PET-OMat-S (machine-learned potential) predicts that ZnAl3 (C2/m) has a bulk modulus K of 74 GPa. r²SCAN+D4 predicts that the (001) surface of Mg2Si (Pnma) (16.0 Å film) has a DOS within ~0.2 eV of E$_F$ of 0.143 states/eV per atom. HSE06 hybrid DFT predicts that the (100) surface of Ga3AlP3As (Pmm2) (9.7 Å film) has a calculated band gap E$_g$ of 1.50 eV. GGA-PBEsol gives a (100)-oriented surface of orthorhombic MoB (6.3 Å thick film) a calculated band gap E$_g$ of 0.00 eV. Experiment gives bulk MoB (β, Cmcm) a band gap of 0 eV (metallic, no gap). r2SCAN meta-GGA gives Ba2YFe3O8 (P4/mmm) (remark: not the ground state) a DOS within ~0.4 eV of E$_F$ of 0.181 states/eV per atom, a spin polarization ratio near the Fermi energy of -57.98 % and a largest atomic spin magnetic moment of 3.843 μB. When it is measured, the ordered moment is 3.49 μB (for Fe, 295 K, neutron powder diffraction). GGA-PBEsol predicts that neutral silicon on the cobalt site ($\mathrm{Si_{Co}}$) in Co1 Si1 Ti1 (P4/nmm) (24-atom cell, μ$_i$ = μ$_i$(pure element)) has an E$_f$ of 0.38 eV. DSH gives a neutral missing germanium atom ($\mathrm{v_{Ge}}$) in ordered Sn$_{0.5}$Ge$_{0.5}$Se$_2$ (P$\bar{4}$2c) (24-atom simulation cell) a calculated largest gap near E$_F$ of 2.140 eV and a calculated gap between the highest occupied and lowest unoccupied levels of 2.140 eV. PBEsol+DMFT gives NbIrCo4 (F-43m) a largest persistent d-electron local moment in the paramagnet of 0.623 μB and a maximum short-time (τ = 0) d-shell moment of 1.739 μB.